Calculations on BeSc₂P₂Te (P6̄m2, #187) (at the lattice parameters of BeSc₂P₂Se) with PBE yield a mean distance to the nearest neighbour of 2.320 Å and a mean distance from the Te site to its 6 nearest neighbours of 2.980 Å.

With HSE03, we obtain for HfTiV₂O₈ (P2, #3) a largest spin moment on one atom of 0.827 μB.

With LDA, we obtain for CuSnO₂ (P4mm, #99) a bulk modulus of 47 GPa.

Calculations on β-cristobalite silicon dioxide (I4̄2d, #122) with GW (G0W0@PBE) yield a theoretical band gap of 8.76 eV. Experiment gives SiO2 (amorphous, fused silica) a band gap of 8.9 eV.

Calculations on ordered In₀.₅Al₀.₅P (P3m1, #156) with GLLB-SC yield a theoretical smallest direct gap of 2.740 eV. In experiments on In0.5Al0.5P (alloy, F-43m), the smallest direct gap is 2.69 eV (film, 5 K).

With r2SCAN, we obtain for rock-salt indium(III) antimonide (uniaxially strained by +1% along [111], zero transverse strain) an energy relative to the unstrained cell of 0.471 meV/atom and a uniaxial stress, positive in tension of 0.615 GPa.

With PBEsol, we obtain for cubic germanium monosulfide (Fm3̄m, #225) a lattice constant a of 5.331 Å, a density of 4.588 g/cm³ and a mean distance to the nearest neighbour of 2.666 Å. Experiment gives GeS (amorphous) a density of 3.31 g/cm³ (red-brown form, specific gravity).

With LAK, we obtain for ordered Ta₀.₄Nb₀.₆C (Immm, #71) (at the lattice parameters of Ta₂Nb₃N₅) (remark: doubtful) a density of states within about 0.2 eV of the Fermi level of 0.303 states/eV per atom.

With PBE+D3(BJ), we obtain for ordered Na₀.₅Li₀.₅H (P4/mmm, #123) ((001) biaxial strain, ε = +2%) a mean electron mass of 0.46 m_e.

Calculations on Fe₅Ni₃ (C2, #5) (under uniaxial strain of -3% in the [010] direction) with PBEsol yield a density of states within about 0.2 eV of the Fermi level of 0.894 states/eV per atom, a spin polarisation near the Fermi level of -32.88 %, a largest spin moment on one atom of 2.530 μB, an energy relative to the unstrained cell of 5.058 meV/atom and a uniaxial stress, positive in tension of -4.724 GPa.

Calculations on cubic strontium zirconium oxide with PBEsol yield a Poisson's ratio (Hill average) of 0.259, a longitudinal speed of sound in a polycrystal of 7.385 km/s, a transverse speed of sound in a polycrystal of 4.211 km/s and an elastic Debye temperature of 576.4 K. When SrZrO3 (Pnma) is measured, the Poisson's ratio is 0.25.

Calculations on lanthanum yttrium oxide (C2/m, #12) ((001) biaxial strain, ε = -2%) with mBJ yield a hole mass (harmonic mean over directions) of 2.304 m_e.